First-principles data

Within PET-OMat-S (machine-learned potential), Al<sub>3</sub>Hf<sub>5</sub> in I4/mcm, tetragonal is found to have a shear modulus (VRH average) of 41.11 GPa, a VRH Young's modulus of 110.0 GPa, an elastic constant C<sub>11</sub> of 207.2 GPa, an elastic constant C<sub>12</sub> of 89.29 GPa, an elastic constant C<sub>13</sub> of 60.94 GPa and an elastic constant C<sub>33</sub> of 188.0 GPa.

Within GW (G0W0@PBEsol), F<sub>4</sub>Xe in I4/m, tetragonal is found to have a calculated E<sub>g</sub> (direct) of 7.505 eV.

Cd<sub>3</sub>S<sub>2</sub>Se<sub>4</sub>Zn<sub>3</sub> in P3m1, trigonal was studied in LDA, where its E<sub>form</sub> equals -0.64 eV per atom.

Ce<sub>2</sub>LiO<sub>6</sub>Os in P2<sub>1</sub>/c, monoclinic was studied in SevenNet-0 (machine-learned potential), where its shear modulus (VRH average) equals 38.95 GPa, its VRH Young's modulus equals 103.5 GPa, its isotropic Poisson ratio (VRH) equals 0.328, its polycrystalline longitudinal elastic wave velocity v<sub>l</sub> equals 4.400 km s⁻¹, its v<sub>t</sub> (polycrystal) equals 2.225 km s⁻¹ and its Debye temperature derived from elastic moduli equals 323.5 K.

Within GGA-PBEsol, MgLa4Ag2Zn in R-3m is found to have a volume per atom of 26.9 Å³ per atom.

Within GGA-PBEsol, Li2Nb2Se3S in P3m1 (remark: doubtful) is found to have an ε<sub>∞</sub> (isotropic average) of 12.95 and an isotropically averaged refractive index n(λ → ∞) of 3.599.

FeMnO<sub>3</sub> in P2<sub>1</sub>/m, monoclinic (external pressure of 8 GPa) was studied in HSE06, where its largest atomic spin magnetic moment equals 3.694 μB.

When C20H14F4O4 (P-1) at ambient pressure is measured, the volume is 10.56 Å³/atom (203 K, diffraction). Within r²SCAN+D3(BJ), C<sub>20</sub>H<sub>14</sub>F<sub>4</sub>O<sub>4</sub> in P-1, triclinic (external pressure of 2 GPa) is found to have a volume per atom of 8.8 Å³ per atom.